Simulation summary

When the (010) surface of PtTiO4 (Cmmm) is calculated with DFT-r2SCAN, the surface energy σ is 1.3 J/m^2.
When TiIr2Be (Fm-3m) is calculated with DFT-PBEsol, the volume is 13 Å³/atom.
When Li$_{2}$Ti$_{4}$O$_{9}$ (P2$_{1}$/m) is calculated with DFT-HSE06, the calculated band gap E$_{g}$ is 4.9 eV.
We ran Boltzmann equation in r2SCAN+U on CrB$_{4}$O$_{6}$N (P6$_{3}$mc) (temperature: 300, grain: 20) and found that its average frequency-normalised phonon broadening at 300 K from r2SCAN+U Boltzmann transport calculations is 0.30 % and its κ$_{C}$/(κ$_{P}$ + κ$_{C}$) at T = 300 K (r2SCAN+U phonon BTE) is 0.47 %.
When Ti$_{4}$Ta$_{2}$O$_{13}$ (C2/c) is calculated with r2SCANh, the calculated band gap E$_{g}$ is 3.8 eV.
We ran DFT-HSE06 on BaS9 (P1) and found that its calculated band gap E$_{g}$ is 2.7 eV.
We ran DFT-r2SCAN on MgGa$_{2}$SnN$_{4}$ (I$\bar{4}$2m) and found that its D$_{calc}$ is 5.58 g cm⁻³, its energy relative to competing phases is 43 meV/atom and its cohesive energy is 4.24 eV/atom.
When YIrTe (F-43m) is calculated with r2SCAN+rVV10, the net spin moment is 0.0 μ_B/atom.
Measurements on Mg3N2 (Ia-3) find a band gap of 2.8 eV. We ran DFT-HSE06 on Mg3N2 (Ia-3) and found that its calculated band gap E$_{g}$ is 2.8 eV.
When Mg$_{4}$FeO$_{5}$ (I4/m) is calculated with r2SCAN+U, the net spin moment is 0.0 μ_B/atom.
We ran DFT-HSE06 on InGaTeSe (R3m) and found that its calculated minimum direct band gap is 1.36 eV.
When YGeSiH$_{4}$BrF$_{2}$ (P2/m) is calculated with r2SCAN with independent particles and HSE06's gap, the Abbe number is 12.9, the variation of the optical absorption onset with polarisation is 1.64 eV, the high-frequency dielectric constant ε$_{∞}$ in the independent-particle approximation is 3.35, the theoretical maximum solar cell efficiency for a film 500 nm thick is 1.4 % and the abs. coeff. (589 nm) is 0.00 per μm.
When the NaLiSn$_{2}$Br$_{3}$Cl$_{3}$(10$\bar{1}$1) surface (R3) is calculated with r2SCAN+rVV10, the surface energy σ is 0.2 J/m^2.
When KFePtO4 (P21/m) is calculated with r2SCAN+U, the largest site-resolved magnetic moment is 4.00 μ_B, the magnetization is 0.00 T and the energy gain of the FM state over the most stable alternative spin configuration is -2 meV per magnetic atom.
We ran r2SCAN, averaged at 300 K, over all directions on Pb2ZrTiO6 (P4mm) and found that its mean hole effective mass m$_{h}$* is 0.61 mₑ.
We ran DFT-r2SCAN on the LaSiAs$_{2}$P(101) surface (P2$_{1}$) and found that its ionization energy is 4.5 eV.
When the (110) surface of NdZn2Ge2 (I4/mmm) is calculated with DFT-r2SCAN, the surface energy σ is 0.7 J/m^2.
We ran DFT-r2SCAN on Sn4GeSbI (F222) and found that its D$_{calc}$ is 5.70 g cm⁻³, its energy relative to competing phases is 108 meV/atom and its cohesive energy is 2.97 eV/atom.
We ran Meep, on r2SCAN+U with the gap of HSE06 on Pb$_{2}$MgMoO$_{6}$ (Fm$\bar{3}$m) and found that its ER of the wire-grid polarizer (WGP) at 248 nm is 24.0 dB and its WGP transmittance at 248 nm is 44 %.
We ran DFT-r2SCAN on CoZn$_{2}$Sn (P4$_{2}$/mnm) and found that its net spin moment is 0.0 μ_B/atom.
When NiPtO3 (R-3) (temperature: 300) is calculated with r2SCAN+U (remark: without scattering by spins), the lattice thermal conductivity along the most conductive direction at 300 K (BTE, r2SCAN+U) is 30.06 W/m-K, the orientation-averaged κ$_{ph}$ at 300 K with all elements monoisotopic (Boltzmann transport, r2SCAN with a Hubbard U correction) is 26.68 W/m-K, the r2SCAN+U phonon thermal conductivity in the a direction at 300 K from Boltzmann transport theory is 30.06 W/m-K, the r2SCAN+U phonon thermal conductivity in the b direction at 300 K from the Boltzmann transport equation is 30.06 W/m-K and the lattice thermal conductivity along the c axis at 300 K (BTE, r2SCAN+U) is 18.86 W/m-K.
We ran DFT-r2SCAN on the HgGe$_{5}$Si$_{2}$SbAs(001) surface (Imm2) and found that its surface energy σ is 0.1 J/m^2.
When SbTe$_{2}$ (C2/m) is calculated with r2SCAN+rVV10, the incompressibility is 25 GPa.
Experimentally, NbSbO4 (Pna21) has a density of 5.68 g/cm³ (stibiocolumbite, calculated from unit cell, X-ray). We ran DFT-r2SCAN on NbSbO$_{4}$ (Pna2$_{1}$) and found that its D$_{calc}$ is 5.66 g cm⁻³, its energy relative to competing phases is -32 meV/atom and its cohesive energy is 5.69 eV/atom.
In experiments on Sn3O4 (P21/c), the band gap is 2.61 eV (nanostructure, diffuse reflectance). When Sn3O4 (P21/c) is calculated with DFT-HSE06, the calculated band gap E$_{g}$ is 2.5 eV.
When Th3P4 (I-43d) (temperature: 600, bands: hse06, carriers: electrons, doping: 19) is calculated with AMSET without the carriers' screening of phonons (r2SCAN's bands fitted to HSE06's, with spin-orbit coupling), the AMSET-calculated electron mobility μ$_{e}$ at 600 K is 94 cm² V⁻¹ s⁻¹, the AMSET electron mobility along the second-best axis at 600 K is 94 cm² V⁻¹ s⁻¹, the Fröhlich scattering fraction for electrons in the impurity-free crystal at 600 K is 97 %, the Fröhlich scattering rate for electrons in the pristine material at 600 K is 53.5 per ps, the electron mobility at n = 10¹⁹ cm⁻³ and 600 K (AMSET) is 83 cm² V⁻¹ s⁻¹ and the electrical conductivity at an electron concentration of 10¹⁹ cm⁻³ and 600 K (AMSET) is 134 S/cm.
We ran DFT-r2SCAN on Ti$_{2}$CN (R$\bar{3}$m) and found that its CIELAB a* − b* is 9.0.
We ran r2SCANh on GaWN3 (Cc) and found that its calculated band gap E$_{g}$ is 3.0 eV.
When the (100) surface of Ni3GaH (Pm-3m) (no spin) is calculated with DFT-r2SCAN, the surface energy σ is 2.0 J/m^2.
When Sc$_{3}$MoO$_{6}$ (R$\bar{3}$) is calculated with Boltzmann equation in r2SCAN+U (remark: without scattering by spins), the lattice thermal conductivity anisotropy κ$_{max}$/κ$_{min}$ at 300 K (r2SCAN+U, BTE) is 1.05, the lattice thermal conductivity along the least conductive direction at 300 K (r2SCAN+U) is 12.3 W/m-K and the average lattice thermal conductivity at 300 K from the Boltzmann transport equation with r2SCAN+U is 12.54 W/m-K.
We ran DFT-HSE06 on Sr$_{3}$Ta$_{2}$O$_{8}$ (I4$_{1}$/a) and found that its calculated minimum direct band gap is 5.75 eV.
When Ca$_{2}$NiPdO$_{6}$ (C2/m) is calculated with DFT-r2SCAN, the incompressibility is 168 GPa.